## In₂La₃Mg₃Pd, (101̄0)-oriented slab, ca. 13 Å thick, in the ordered crystal's own setting
HSE06 hybrid DFT results
theoretical energy gap: 0.00 eV

## SrCaSi (space group F-43m), (110) surface, 12.9 Å film
GW (G0W0 from r²SCAN) results
theoretical energy gap: 1.00 eV

## monoclinic AgSe₄Sr₂Y (space group No. 10)
HSE06 hybrid DFT results
theoretical energy gap: 1.68 eV

## (1 1 0)-oriented orthorhombic Ca₂GeZn₃ surface (space group No. 26), 3.8 Å thick layer
BEEF-vdW results
theoretical energy gap: 0.00 eV

## cubic ordered Nb₃Se₀.₇₅S₀.₂₅ (space group No. 202)
HSE06 hybrid DFT results
theoretical energy gap: 0.00 eV

## tetragonal AgBr₆Cs₂Cu (space group No. 139)
r2SCAN meta-GGA results
remark: doubtful: the gap is so narrow that the bands may be crossed or inverted
theoretical energy gap: 0.12 eV

## CaO3, (010) film, about 9 Å thick, with Se for the outermost O
HSE12s results
theoretical energy gap: 3.00 eV

## chalcopyrite BeCN₂
RS-DDH results
theoretical energy gap: 5.60 eV

## K2GeF6 (space group Fm-3m), (110) surface, 11.6 Å film
HSE06 hybrid DFT results
theoretical energy gap: 8.52 eV

## tetragonal ordered BaSe₀.₇₅Te₀.₂₅ (space group No. 139)
DFT-LDA results
theoretical energy gap: 1.69 eV

## (1 1 0)-oriented half-Heusler MnRhSb surface, 10.6 Å thick layer
HSE06 hybrid DFT results
theoretical energy gap: 0.00 eV

## hexagonal GaIn₂Mg₆ (space group No. 189)
HSEsol+SOC results
theoretical energy gap: 0.00 eV

## orthorhombic ordered CdSe₀.₆Te₀.₄ (space group No. 44)
DFT-LDA results
remark: doubtful: the gap is so narrow that the bands may be crossed or inverted
theoretical energy gap: 0.08 eV
experimental value: CdSe0.6Te0.4 (hexagonal, P63mc): band gap = 1.55 eV (film, optical absorption)

## TiAg2Al (space group P4/mmm), (110) surface, 6.3 Å film
HSE06 hybrid DFT results
theoretical energy gap: 0.00 eV

## (1 1 0)-oriented orthorhombic Ag₇Al₃ surface (space group No. 25), 9.4 Å thick layer
vdW-DF3-opt2 results
theoretical energy gap: 0.00 eV

## monoclinic FeNb₂S₆ (space group No. 12), nanosheet, 1 ML
r2SCAN meta-GGA results
theoretical energy gap: 0.00 eV

## SrAlSiH, (11-20) film, about 8 Å thick, with F for the outermost H
HISS results
theoretical energy gap: 1.42 eV

## (1 0 0)-oriented tetragonal AlBCu₂S₄ surface (space group No. 82), 10.1 Å thick layer
r²SCAN+rVV10 results
theoretical energy gap: 1.04 eV

## orthorhombic ScOBr (scandium oxybromide) (space group No. 59), nanosheet, 2-layer-thick film
DFT-LDA results
theoretical energy gap: 3.10 eV

## (1 1 0)-oriented tetragonal Co₄GaSc₅ surface (space group No. 123), 6.6 Å thick layer
HSE06 hybrid DFT results
theoretical energy gap: 0.00 eV

## (1 0 0)-oriented orthorhombic AuNi₂Zn surface (space group No. 59), 6.4 Å thick layer
GAM results
theoretical energy gap: 0.00 eV

## Mo3Pd2N (space group P4132), (001) surface, 6.8 Å film
HSE06 hybrid DFT results
theoretical energy gap: 0.00 eV

## monoclinic CGe₄Si₄Sn (space group No. 8)
r2SCAN meta-GGA results
theoretical energy gap: 0.00 eV

## (0 1 0)-oriented monoclinic Al₂Ga₃N₂Sb₃ surface (space group No. 8), 5.7 Å thick layer
HSE06 hybrid DFT results
theoretical energy gap: 1.11 eV